According to HSEsol, ScNbO4 (Cmc21) (+2.4% biaxial strain in the (001) plane, other dimensions held) (remark: without LO-TO splitting) has a highest zone-center phonon of 970 cm⁻¹. At the HSE12s level, AcLaTl2Se2S2 (P2/m) (remark: doubtful) shows an electron effective mass of 0.96 electron masses. According to PET-MAD-S 1.6 (machine-learned potential), NaPbSeI (R3m) has a formation energy of -1.11 eV per atom. At the HSE12s level, Li2AgBiBr6 (R3) shows a theoretical band gap of 3.69 eV. At the r2SCAN level, LaRu2SiAs (I4mm) (6 GPa) (remark: without LO-TO splitting) shows a highest zone-center phonon of 389 cm⁻¹. According to r2SCAN, Cd6MgSe3Te4 (R3m) (remark: without LO-TO splitting) has a highest zone-center phonon of 304 cm⁻¹. At the PET-OMAD-S (machine-learned potential) level, chalcopyrite silver thioaluminate shows a volume of 20.7 Å³ per atom. Measurements on it find a volume of 20.80 Å³/atom (diffraction). According to PET-OMat-S (machine-learned potential), Ca4AgZn (P4/mmm) has a formation energy of -0.20 eV per atom. At the r²SCAN+D3(BJ)-ATM level, CsK2Rb2F5 (C2/m) (ε_[001] = -3%, uniaxial) shows a theoretical smallest direct gap of 6.624 eV. According to SevenNet-0 (machine-learned potential), CaMgScWO6 (Cm) (remark: without LO-TO splitting) has a highest zone-center phonon of 765 cm⁻¹. According to PBEsol, Cs2CdZnF6 (Fm-3m) has a volume of 16.2 Å³ per atom. According to HSE06, TaPt6Sn (P4/mmm) has a bulk modulus of 243 GPa. At the LC-ωPBE level, Rb2VF4 (I4/mmm) shows a volume of 17.6 Å³ per atom. At the OFR2 level, MgZrRu4 (F-43m) (+3% biaxial strain parallel to (001)) shows a density of states within about 0.2 eV of the Fermi level of 1.102 states/eV per atom, an energy relative to the unstrained cell of 11.93 meV/atom and a mean in-plane stress, positive in tension of 4.424 GPa. According to HSE06, Ra2ZrSnO6 (Fm-3m) (+2% biaxial strain in the (001) plane, other dimensions held) has a theoretical smallest direct gap of 5.032 eV. According to r2SCAN, B5P3AsSb (R3m) (remark: without LO-TO splitting) has a highest zone-center phonon of 794 cm⁻¹.